At the SOGGA level, Se(I) in BiRaO₂I (space group No. 63) (1-in-8 replacement) (remark: doubtful: differences from other cells or methods may come from unequal k-meshes, smearings or other settings) shows a largest spin moment on one atom of 0.446 μB.

At the DFT-HSE06 level, a (100) slab of FeAsO₄ (space group No. 31) (8.7 Å thick film) (remark: not the ground state) shows a largest spin moment on one atom of 4.264 μB.

According to DFT-r2SCAN, Rh₂Mn₃Se₈ (space group No. 12) (remark: not the ground state) has a largest spin moment on one atom of 4.461 μB.

At the DFT (LDA) level, W(Al) in rhombohedral perovskite AlLaO₃ (1-in-8 replacement) (remark: doubtful: differences from other cells or methods may come from unequal k-meshes, smearings or other settings) shows a largest spin moment on one atom of 1.975 μB.

At the optPBE-vdW level, a (110) slab of FeNaFr₂Cl₆ (space group No. 225) (11.0 Å thick film) shows a largest spin moment on one atom of 3.852 μB.

At the HISS level, V₂Hf₃Se₉Te (space group No. 156) shows a largest spin moment on one atom of 1.934 μB.

At the DFT-r2SCAN level, a (001) slab of AlVF₅ (space group No. 71) (11.3 Å thick film) shows a largest spin moment on one atom of 2.401 μB.

According to DFT-r2SCAN, Bi(Ag) in 3R-InAgO₂ (1-in-7 replacement) (remark: doubtful: differences from other cells or methods may come from unequal k-meshes, smearings or other settings) has a largest spin moment on one atom of 0.277 μB.

At the DFT-PBEsol level, TiMnSc₂O₆ (space group No. 146) shows a largest spin moment on one atom of 4.019 μB.

At the B1WC level, VZrI₆ (space group No. 162) (remark: not the ground state) shows a largest spin moment on one atom of 2.532 μB.

At the mBEEF level, a (001) slab of CrSbS₃ (space group No. 62) (18.8 Å thick film) shows a largest spin moment on one atom of 3.124 μB.

According to DFT-PBEsol, a (001) slab of BiMnCuSe₃ (space group No. 11) (16.5 Å thick film) (remark: not the ground state) has a largest spin moment on one atom of 4.223 μB.

At the DFT (LDA) level, a (110) slab of MoO₂ (space group No. 225) (8.7 Å thick film) shows a largest spin moment on one atom of 1.504 μB.

At the DFT-HSE06 level, Ca2CuF8 (space group C2/m) shows a largest spin moment on one atom of 0.567 μB.

According to optPBE-vdW, VMo₃Te₈ (space group No. 187) has a largest spin moment on one atom of 1.028 μB.

According to DFT-PBEsol, FeZnYO₆ (space group No. 149) has a largest spin moment on one atom of 2.015 μB.

According to DFT-PBEsol, MoBiF6 (space group R-3) has a largest spin moment on one atom of 1.903 μB.

Measurements on MnSb2O6 (trigonal chiral P321) find an ordered moment of 4.6 μB (for Mn, 2.6 K, neutron powder diffraction). At the r2SCAN+rVV10 level, rosiaite-type MnSb₂O₆ shows a largest spin moment on one atom of 4.470 μB.

At the vdW-DF-C09 level, a (001) slab of MnCO₃ (space group No. 13) (11.6 Å thick film) (remark: not the ground state) shows a largest spin moment on one atom of 4.642 μB.

According to DFT-r2SCAN, a (11-20) slab of PrKO₂ (space group No. 166) (3.6 Å thick film) has a largest spin moment on one atom of 1.809 μB.

At the DFT-r2SCAN level, Ga(Sn) in SnMnFe₂N (space group No. 123) (25% Ga substitution) shows a largest spin moment on one atom of 3.251 μB.

According to DFT-HSE06, a (100) slab of NiRb₂Br₅ (space group No. 107) (11.1 Å thick film) has a largest spin moment on one atom of 1.197 μB.

At the DFT-HSE06 level, Nb(Al) (site 3 of 3) in Al₄CO₄ (space group No. 36) (12.5% Nb substitution) (remark: doubtful: differences from other cells or methods may come from unequal k-meshes, smearings or other settings) shows a largest spin moment on one atom of 0.897 μB.

In experiments on MnLiO2 (Pmmn), the ordered moment is 3.69 μB (for Mn, 11 K, neutron powder diffraction). At the DFT-PBEsol level, MnLiO₂ (space group No. 70) shows a largest spin moment on one atom of 3.158 μB.

At the DFT-r2SCAN level, a (110) slab of zircon-type VYbO₄ (7.4 Å thick film) (remark: 4f levels left out; 4f moments left out) shows a largest spin moment on one atom of 0.000 μB.

At the r2SCAN+rVV10 level, a (110) slab of MnRbFrF₆ (space group No. 216) (9.4 Å thick film) shows a largest spin moment on one atom of 2.562 μB.

At the optPBE-vdW level, Co(Se) in β-GaSe (1-in-16 replacement) shows a largest spin moment on one atom of 1.262 μB.

At the HISS level, Pd₁₃Rh₂ (space group No. 2) (remark: doubtful) shows a largest spin moment on one atom of 1.739 μB.

At the SCAN+rVV10 level, Cr₅KS₈ (space group No. 12) (remark: not the ground state) shows a largest spin moment on one atom of 2.999 μB.

According to vdW-DF, MgCrP2O7 (space group C2) has a largest spin moment on one atom of 3.706 μB.

As measured, TiNiO3 (R-3) has an ordered moment of 2.25 μB (powder, for Ni, neutron diffraction). According to vdW-DF-cx, ilmenite TiNiO₃ (space group No. 148) (remark: not the ground state) has a largest spin moment on one atom of 1.529 μB.

According to DFT-r2SCAN, PtFeCr₂Zr₈ (space group No. 21) (remark: doubtful) has a largest spin moment on one atom of 2.557 μB.